- MnSe (R-3m, rhombohedral), under biaxial strain of -1% in the (0001) plane: HSE06 (remark: doubtful: it includes the strain energy of another functional's geometry) energy difference ΔE with respect to the unstrained lattice 5.424 meV atom⁻¹
- AlGa5Se6, two-dimensional structure: PBEsol (remark: doubtful) conduction band minimum below the vacuum level 3.9 eV
- TaNb2HfC3 (R3m), on the lattice of TaNb2VC3: BLYP theoretical band-gap energy 0.0 eV
- orthorhombic Ba2LaCu3O7, under biaxial strain of +1.6% in the (001) plane: CHGNet 0.3.0 (machine-learned potential) energy difference ΔE with respect to the unstrained lattice 4.169 meV atom⁻¹, mean biaxial stress (tension positive) 2.917 GPa
- InNbC2 (P63mc, hexagonal): vdW-DF-C09 theoretical band-gap energy 0.4 eV
- InGaTe3 (C2/m, monoclinic): WC near-Fermi-level density of states (DOS, window half-width ≈ 0.2 eV) 0.205 states/eV per atom
- CaCu2VF8 (I-4, tetragonal): PBE+U largest single-site spin moment (m_max) 1.930 μ_B
- NaLaHf2O6 (P4/mmm, tetragonal), at 12 gigapascals: revPBE+U elastic stiffness constant C33 405.0 GPa, elastic stiffness constant C44 55.38 GPa
- MoRh (R-3m), +2% biaxial strain in the (0001) plane: PBE wavenumber of the lowest-lying optical phonon at the Brillouin zone centre (negative if imaginary) 98.48 1/cm
- YbMn2Sb2 (P-3m1, trigonal): PBEsol cell parameter a 4.347 Å, c lattice constant 7.256 Å, density 7.363 g/cc, mean nearest-neighbor separation 2.700 Å [observed: a = 4.524, c = 7.441 Å (300 K, powder XRD)]
- ordered Sc0.25Al0.75N (P-43m, cubic): PET-OMAD-S (machine-learned potential) average volume per atom 11 Å3/atom
- TaSi4C5 (Cm): PET-OMat-S (machine-learned potential) arithmetic mean of the Voigt and Reuss shear moduli 115.4 GPa, Hill Young's modulus EH 290.2 GPa, Poisson's ratio (Voigt–Reuss–Hill average) 0.258, longitudinal sound velocity vl (polycrystalline) 8.228 km/s, speed of sound (shear waves, polycrystal) 4.701 km/s, θD from elastic constants 694.3 K